Computed values

KMgSb (P4/nmm)
functional: MACE-MPA-0 (machine-learned potential)
mean atomic volume: 32.6 Å3/atom
expt.: volume = 31.65 Å³/atom (diffraction)

Ba3Zr2O7 (I4/mmm)
functional: GGA-PBEsol
mean atomic volume: 15.8 Å3/atom

Cd4SSeTe2 (P3m1), +1% uniaxial deformation along [0001]
functional: GGA-PBEsol
mean atomic volume: 30.3 Å3/atom

B4P2AsSb (Pmm2), +1% uniaxial deformation along [001]
functional: DFT-LDA
mean atomic volume: 13.2 Å3/atom